With r2SCAN, we obtain for FeSi (iron monosilicide) [P6/mmm, #191] a V/N of 13 A^3/atom.
With r2SCAN, we obtain for Au₂CuSn [P6₃/mmc, #194] a V/N of 18 A^3/atom.
Calculations on MnGeF₈ [Imm2, #44] with r²SCAN+U yield a V/N of 11 A^3/atom.
With r²SCAN+rVV10, we obtain for TlBiSe₂ (thallium bismuth selenide) [Fd3̄m, #227] a V/N of 29 A^3/atom.
Calculations on TaW2Co3P3 [Amm2] with PBE yield a V/N of 12 A^3/atom.
Calculations on CrOsO₄ [P2/c, #13] with r²SCAN+U yield a V/N of 10 A^3/atom.
Calculations on ScTi₂CuB₅ [P3̄m1, #164] with r2SCAN yield a V/N of 10 A^3/atom.
With r2SCAN, we obtain for Eu₂Ta₅O₉ [P4/mmm, #123] a V/N of 13 A^3/atom.
Calculations on T-lanthanum cuprate [I4/mmm, #139] with r2SCAN yield a V/N of 13 A^3/atom. As measured, La2CuO4 (Cmce) has a volume of 13.63 Å³/atom (diffraction).
Calculations on GeF₃ [Fm3̄m, #225] with HSE06 yield a V/N of 16 A^3/atom.
With PBE, we obtain for BaYCo2O5 [P4/mmm] a V/N of 12 A^3/atom. In experiments on it, the volume is 12.61 Å³/atom (diffraction).
With r2SCAN, we obtain for Ba₂Mn₃As₄ [P2₁/m, #11] a V/N of 25 A^3/atom.
With PBE, we obtain for ReOs3 [P63/mmc] a V/N of 14 A^3/atom.
Calculations on LiBeN [Pnma, #62] with r²SCAN+rVV10 yield a V/N of 7 A^3/atom. Experimentally, LiBeN (P21/c) has a volume of 8.58 Å³/atom (diffraction).
With r2SCAN, we obtain for Mg₅Ni₃Mn₂O₉ [P4/mmm, #123] a V/N of 10 A^3/atom.
With r2SCAN, we obtain for Na₂GaH₅ [I4̄2d, #122] a V/N of 14 A^3/atom.
With r2SCAN, we obtain for PbBe₂TiO₅ [R3m, #160] a V/N of 11 A^3/atom.
With r2SCAN, we obtain for Cu₂Zn₃F₁₂ [R3̄, #148] a V/N of 11 A^3/atom.
With PBE, we obtain for AlSi₂N₃H₂ [Cmc2₁, #36] a V/N of 13 A^3/atom.
With r2SCAN, we obtain for NiMnS₂ [Pmma, #51] a V/N of 15 A^3/atom.
Calculations on Mn₂Pd₅Ge [P4/mmm, #123] with PBE yield a V/N of 15 A^3/atom.
With PBE, we obtain for ErPtIn [P6̄2m, #189] a V/N of 22 A^3/atom. Experimentally, ErPtIn (P-62m) has a volume of 20.89 Å³/atom (diffraction).
Calculations on LiHCO₃·H₂O [P1̄, #2] with r²SCAN+rVV10 yield a V/N of 9 A^3/atom.
With PBE, we obtain for SrCd₂Sb₂ [P3̄m1, #164] a V/N of 31 A^3/atom. Experiment gives it a volume of 30.04 Å³/atom (diffraction).